Computed values

Within r2SCAN meta-GGA, Ni₄Mo (R3̄m) is found to have a volume of 11.8 Å³ per atom. As measured, Ni4Mo (I4/m) has a volume of 11.66 Å³/atom (diffraction). ZnHg₄Se₄Te (Imm2) (+2% biaxial strain in the (001) plane, other dimensions held) was studied in DFT (PBEsol), where its energy relative to the unstrained cell equals 7.180 meV/atom and its mean in-plane stress, positive in tension equals 1.970 GPa. Ga5InP4Sb2 (P3m1) was studied in PBEsol+D3, where its volume equals 23.5 Å³ per atom. As₃SeS₂Cl₃ (P1) (P1 order with 40% unlike pairs) was studied in DFT-LDA (remark: doubtful: it includes the strain energy of another functional's geometry), where its energy relative to the R3 order equals 85.24 meV/atom. Within HSE06+D3, C₁₆H₈F₆O₆S₂ (P1̄) is found to have a calculated band gap of 2.72 eV. TiCu₂Rb₂S₄ (P4₂/mcm) (+1% biaxial strain in the (001) plane) was studied in DFT (PBEsol), where its volume equals 22.6 Å³ per atom. As measured, unstrained TiCu2Rb2S4 (P42/mcm) has a volume of 22.95 Å³/atom (153 K, diffraction). VTi₃Se₃Te₅ (P3m1) was studied in rev-vdW-DF2, where its density of states within about 0.4 eV of the Fermi level equals 0.659 states/eV per atom, its spin polarisation near the Fermi level equals -3.49 % and its largest spin moment on one atom equals 0.851 μB. Within r2SCAN meta-GGA, Al₃Ga₅As₈ (Cm) (at 4 GPa) is found to have a volume of 21.7 Å³ per atom. Within DFT (PBEsol), GaMg₂ (P6̄2c) (at 2 GPa) is found to have a calculated band gap of 0.00 eV. FeTlAl (I4mm) was studied in DFT-LDA, where its calculated band gap equals 0.00 eV. Within r2SCAN meta-GGA, In₄NPSb₂ (P3m1) is found to have a density of states within about 0.2 eV of the Fermi level of 0.156 states/eV per atom. Within HSEsol, Ge₂BiSb₃Te₈ (Pm) is found to have a calculated smallest direct gap of 0.445 eV.